Q: What does r2SCANh give for I-copper tungsten sulfide (space group I-42m, tetragonal)?
A: The volume is 22.4 Å³ per atom.

Task: estimate the r2SCAN result for Pr6Dy9H4O15F11 (space group Cm).
Answer: volume 13.8 Å³ per atom

Q: What does r2SCANh give for triclinic Bi₃HfZrTa₁₁O₃₆ (space group P1, triclinic)?
A: The volume is 12.6 Å³ per atom.

Task: estimate the r2SCAN result for rhombohedral ordered InAs₀.₈P₀.₂ (space group R3m, rhombohedral).
Answer: volume 27.9 Å³ per atom

Task: estimate the r2SCAN+rVV10 result for monoclinic ScZr₅ZnSb (space group C2, monoclinic).
Answer: volume 22.2 Å³ per atom

Q: What does r2SCAN give for cubic Ag₂TeO₄ (silver(I) tellurate) (space group Fd-3m, cubic)?
A: The volume is 14.8 Å³ per atom.

Q: What does r2SCAN give for tetragonal Hf₅C₃Bi₂ (space group I4/mmm, tetragonal)?
A: The volume is 18.8 Å³ per atom.

Task: estimate the r2SCAN result for cubic Ti₂N (dititanium nitride) (space group Fd-3m, cubic).
Answer: volume 12.3 Å³ per atom
In the lab, Ti2N (I41/amd) shows a volume of 12.58 Å³/atom (diffraction).

Q: What does r2SCAN+rVV10 give for monoclinic B₂SO₆ (space group C2, monoclinic)?
A: The volume is 9.0 Å³ per atom.

Task: estimate the r2SCAN result for cubic CuZnAl (space group F-43m, cubic).
Answer: volume 15.5 Å³ per atom

Q: What does r2SCAN give for tetragonal CuNi₁₄CoTh₁₆N₃₂ (space group I4, tetragonal)?
A: The volume is 12.8 Å³ per atom.

Task: estimate the r2SCAN result for orthorhombic CsTa₂₈Nb₁₆Bi₈ (space group Amm2, orthorhombic).
Answer: volume 21.1 Å³ per atom

Q: What does r2SCAN give for tetragonal HfZrCo₂Al₈Sb₄ (space group I4/mmm, tetragonal) (spin-restricted)?
A: The volume is 20.0 Å³ per atom.

Task: estimate the HSE06 result for cubic Ta₂O₅ (ditantalum pentoxide) (space group Fm-3m, cubic).
Answer: volume 23.6 Å³ per atom
In the lab, Ta2O5 (Pmmm) shows a volume of 12.73 Å³/atom (diffraction).

Q: What does r2SCAN+rVV10 give for tetragonal TbYAs₂ (space group P4/mmm, tetragonal)?
A: The volume is 24.5 Å³ per atom.

Task: estimate the r2SCAN+rVV10 result for orthorhombic RaCd₂As₂ (space group Pnma, orthorhombic).
Answer: volume 27.7 Å³ per atom